We ran hybrid DFT (HSE06) on the P$_{O}$ defect (next to 2 Bi) in Bi$_6$MoO$_{12}$ (space group R-3, no. 148) (sublattice concentration 1/24) (remark: doubtful: the cells may differ in a second way, such as a distortion that only some of them made, so their differences needn't come from the stated change) and found that its calculated max. energy gap near E$_F$ is 1.574 eV and its calculated HOMO-LUMO energy gap ΔE$_{HL}$ is 1.574 eV.
We ran hybrid DFT (HSE06) on Ga8P5As3 (space group R3m) and found that its calculated max. energy gap near E$_F$ is 1.840 eV and its calculated HOMO-LUMO energy gap ΔE$_{HL}$ is 1.840 eV.
We ran hybrid DFT (HSE06) on the Pt$_{Ti}$ defect in macedonite (lead titanate) (sublattice concentration 1/6) and found that its calculated max. energy gap near E$_F$ is 3.297 eV and its calculated HOMO-LUMO energy gap ΔE$_{HL}$ is 3.297 eV.
We ran DFT (PBEsol) on the Te$_{Sn}$ defect in ilmenite cadmium metastannate (space group R-3, no. 148) (sublattice concentration 1/8) and found that its calculated max. energy gap near E$_F$ is 0.819 eV and its calculated HOMO-LUMO energy gap ΔE$_{HL}$ is 0.819 eV. As measured, undoped CdSnO3 (ilmenite, R-3) has a band gap of 3.07 eV.
When the Te$_{Cl}$ defect in Cs$_2$TlTiCl$_6$ (space group R-3, no. 148) (sublattice concentration 1/18) is calculated with hybrid DFT (HSE06) (remark: doubtful), the calculated max. energy gap near E$_F$ is 2.238 eV.
We ran DFT (PBEsol) on Al$_6$Ge$_5$ (space group R-3c, no. 167) and found that its calculated max. energy gap near E$_F$ is 0.386 eV and its calculated HOMO-LUMO energy gap ΔE$_{HL}$ is 0.386 eV.
We ran hybrid DFT (HSE06) on AgTeO3 (space group P21/m) and found that its calculated max. energy gap near E$_F$ is 2.790 eV and its calculated HOMO-LUMO energy gap ΔE$_{HL}$ is 2.790 eV.
We ran r²SCAN-L on Na$_5$GaGe$_2$ (space group P2$_1$/m, no. 11) and found that its calculated max. energy gap near E$_F$ is 0.292 eV and its calculated HOMO-LUMO energy gap ΔE$_{HL}$ is 0.292 eV.
We ran DSH on Pb3SnS4 (space group P21/m) and found that its calculated max. energy gap near E$_F$ is 0.881 eV and its calculated HOMO-LUMO energy gap ΔE$_{HL}$ is 0.881 eV.
We ran MS-PBEl on the N$_{O}$ defect in MgH$_4$O$_2$At$_2$ (space group C2/m, no. 12) (sublattice concentration 1/8) and found that its calculated max. energy gap near E$_F$ is 2.195 eV and its calculated HOMO-LUMO energy gap ΔE$_{HL}$ is 0.917 eV.
We ran PBEsol+D3(BJ) on Ga$_6$AlP$_5$As$_2$ (space group Cm, no. 8) and found that its calculated max. energy gap near E$_F$ is 1.372 eV and its calculated HOMO-LUMO energy gap ΔE$_{HL}$ is 1.372 eV.
We ran hybrid DFT (HSE06) on the Br$_{S}$ defect (site 1 of 3) in LiBa$_2$GaS$_4$ (space group P2$_1$/m, no. 11) (sublattice concentration 1/16) and found that its calculated max. energy gap near E$_F$ is 1.555 eV, its calculated HOMO-LUMO energy gap ΔE$_{HL}$ is 1.135 eV, its total magnetic moment per cell is 1 μB and its largest local spin magnetic moment μ$_{spin}$ is 0.226 μB. Experiment gives undoped LiBa2GaS4 (P21/m) a band gap of 3.54 eV (diffuse reflectance).
We ran hybrid DFT (HSE06) on SrTa$_4$O$_{11}$ (space group P6$_3$22, no. 182) and found that its calculated max. energy gap near E$_F$ is 5.054 eV and its calculated HOMO-LUMO energy gap ΔE$_{HL}$ is 5.054 eV.
We ran HISS on the neutral v$_{Rb}$ defect in rubidium calcium chloride (RbCaCl$_3$) (space group R3c, no. 161) (30-atom host supercell) and found that its calculated max. energy gap near E$_F$ is 7.117 eV, its calculated HOMO-LUMO energy gap ΔE$_{HL}$ is 0.000 eV, its total magnetic moment per cell is 1 μB and its largest local spin magnetic moment μ$_{spin}$ is 0.199 μB.
When the Sn$_{Si}$ defect (site 2 of 5) in GeSi$_{13}$ (space group R3, no. 146) (sublattice concentration 1/39) is calculated with r²SCAN+rVV10, the calculated max. energy gap near E$_F$ is 0.720 eV and the calculated HOMO-LUMO energy gap ΔE$_{HL}$ is 0.720 eV.
When Sn substituting for Zn in ZnSiO3 (space group Ibam) (1 in 8) is calculated with DD-r²SCANH, the calculated max. energy gap near E$_F$ is 5.911 eV and the calculated HOMO-LUMO energy gap ΔE$_{HL}$ is 5.911 eV.
When V substituting for Ag in α-AgGaO2 (space group R-3m) (1 in 7) is calculated with DFT (r2SCAN) (remark: doubtful), the calculated max. energy gap near E$_F$ is 0.455 eV. In the lab, undoped AgGaO2 (3-layer polytype, R-3m) shows a band gap of 2.5 eV (powder, diffuse reflectance).
We ran hybrid DFT (HSE06) on the Be$_{Al}$ defect (next to 4 As) in Al$_4$PAs$_3$ (space group P-4m2, no. 115) (sublattice concentration 1/16) and found that its calculated max. energy gap near E$_F$ is 1.825 eV and its calculated HOMO-LUMO energy gap ΔE$_{HL}$ is 0.000 eV.
We ran hybrid DFT (HSE06) on MgCd$_5$Se$_6$ (space group R3, no. 146) and found that its calculated max. energy gap near E$_F$ is 1.887 eV and its calculated HOMO-LUMO energy gap ΔE$_{HL}$ is 1.887 eV.
When Sb substituting for Te (next to 1 Hg and 3 Zn) in HgZnSTe (space group P2) (8.33% Sb) is calculated with r²SCAN+D3(BJ), the calculated max. energy gap near E$_F$ is 0.788 eV and the calculated HOMO-LUMO energy gap ΔE$_{HL}$ is 0.000 eV.
When the neutral Ti$_{Mg}$ defect in MgAg$_2$TiSe$_4$ (space group I-4, no. 82) (32-atom host supercell) is calculated with PBE0 (remark: doubtful), the calculated max. energy gap near E$_F$ is 1.575 eV.
When the neutral v$_{Hf}$ defect (site 2 of 2) in Hf$_3$ZrO$_8$ (space group C2/m, no. 12) (36-atom host supercell) is calculated with BEEF-vdW, the calculated max. energy gap near E$_F$ is 3.325 eV and the calculated HOMO-LUMO energy gap ΔE$_{HL}$ is 0.239 eV.
We ran DSH on a neutral Ca-on-Cr antisite in CaCrP2O7 (space group P-1) (44-atom cell) (remark: not the ground state) and found that its calculated max. energy gap near E$_F$ is 6.854 eV, its calculated HOMO-LUMO energy gap ΔE$_{HL}$ is 6.854 eV, its total magnetic moment per cell is 12 μB and its largest local spin magnetic moment μ$_{spin}$ is 3.404 μB.
We ran DFT (LDA) on the neutral v$_{Ge}$ defect (site 6 of 6) in SnGe$_6$STe$_6$ (space group Cm, no. 8) (42-atom host supercell) and found that its calculated max. energy gap near E$_F$ is 0.347 eV and its calculated HOMO-LUMO energy gap ΔE$_{HL}$ is 0.000 eV.